First-principles data

CuAu-ordered Ga0.5Al0.5N; r²SCAN; formation energy: -1.17 eV/atom
Pb2Sn2HgTe5 (Cm); PBEsol; lowest optical phonon at the zone centre (negative if imaginary): 16.25 cm⁻¹
MgPb2S3 (Immm); PBEsol; lowest optical phonon at the zone centre (negative if imaginary): -69.89 cm⁻¹
SrRuZn (P-6m2); r²SCAN (remark: doubtful); Drude plasma energy (mean over directions): 3.569 eV; Drude plasma energy (in the basal plane): 3.555 eV
GdIr2Si2 (I4/mmm), (001) in-plane biaxial strain of -1%; PET-OMat-S (machine-learned potential); highest zone-centre vibration of the computed cell: 458.1 cm⁻¹; energy relative to the unstrained cell: 4.042 meV/atom; mean in-plane stress, positive in tension: -3.897 GPa
ordered Mg0.5Zn0.5SnSb2 (I-4), at 4.5 GPa; r²SCAN; calculated band gap: 0.62 eV
Na2GaF5 (P4/mmm); r²SCAN; volume: 14.3 Å³/atom
LaFe2 (Fd-3m); MACE-MPA-0 (machine-learned potential); volume: 17.3 Å³/atom
wurtz-stannite MgCu2SiSe4, +2.4% strain along the [010] axis, no transverse cell relaxation; PBEsol (remark: doubtful); static dielectric constant: 10.6
TaTiWSi6 (Fmm2); v2-sregTM; density of states within about 0.2 eV of the Fermi level: 0.261 states/eV per atom
B2PSb (P-4m2), +1.12% shear strain between [110] and [001]; LDA; calculated band gap: 0.54 eV
ordered PbS0.6Te0.4 (C2/m); AM05; formation energy: -0.42 eV/atom
CSi3 (P-6m2), +2.25% equibiaxial strain in (0001), other strain components zero; PBEsol (remark: without LO-TO splitting); highest zone-center phonon: 724 cm-1
NbV2Ga3 (C2/m); WC; density of states within about 0.2 eV of the Fermi level: 0.673 states/eV per atom
Hf2O (Pnnm); HSE06; volume: 15.3 Å³/atom
CuPt-type In0.5Ga0.5P, (10-10) in-plane biaxial strain of +1%; GFN1-xTB (tight binding); energy relative to the unstrained cell: 1.928 meV/atom; mean in-plane stress, positive in tension: 1.276 GPa
TaRu5Al4 (P4/mmm); PET-OMat-S (machine-learned potential); volume: 14.1 Å³/atom
MgLaCu2 (P63/mmc); LDA; density of states within about 0.2 eV of the Fermi level: 0.750 states/eV per atom
ordered Si1.5Sn0.25Ge0.25C (Cm); PBEsol; density of states within about 0.4 eV of the Fermi level: 0.154 states/eV per atom; shear modulus (Hill average): 51.15 GPa; Young's modulus (Hill average): 132.7 GPa; highest zone-centre vibration of the computed cell: 895.5 cm⁻¹; energy of mixing from Si3C2Sn and Si3C2Ge in the P3m1 structure: 1.782 meV/atom; Poisson's ratio (Hill average): 0.297
Mg6InSn (P-6m2); r²SCAN; resistivity from phonons at 300 K (in the basal plane): 14.29 μΩ cm; resistivity from phonons at 300 K (along c): 14.39 μΩ cm; electron-phonon coupling constant λ: 0.414; electrons' mean free path at 300 K: 10.75 nm
Sc4Bi3Te (Cmmm); PBEsol; formation energy: -0.86 eV/atom
HfZrRh2Sb2 (R3m); PET-MAD-S 1.6+D3(BJ) (machine-learned potential); volume: 20.3 Å³/atom
SrZnO2 (Pnma), at 4 GPa; LDA; calculated band gap: 2.11 eV [experimental value: SrZnO2 (Pnma): band gap = 3.95 eV (nanostructure, optical absorption edge)]
LiMnSb (P4/nmm); PBEsol+SOC (remark: not the ground state); magnetic moment: 1.28 μB/atom